First-principles data

## Sc4FeBi [C2/c]
SevenNet-0 (machine-learned potential) results
atomic volume: 23 Å^3/atom

## FrRbK2BrCl3 [Pm]
HSE06 results
atomic volume: 38 Å^3/atom

## KInSbH [R3m]
r2SCAN results
atomic volume: 29 Å^3/atom

## AgCuZrSi2 [F222]
optPBE-vdW results
atomic volume: 16 Å^3/atom

## NiTi3S6 [R-3]
PET-OMat-S (machine-learned potential) results
atomic volume: 17 Å^3/atom
measured: volume = 16.95 Å³/atom (diffraction)

## Ti8NiIrCo2 [I4/mmm]
PBEsol results
atomic volume: 14 Å^3/atom

## Ga2NP [Pmc21]
PET-OMAD-S (machine-learned potential) results
atomic volume: 15 Å^3/atom

## Sc4CNSeS [P2/m]
r2SCAN results
atomic volume: 15 Å^3/atom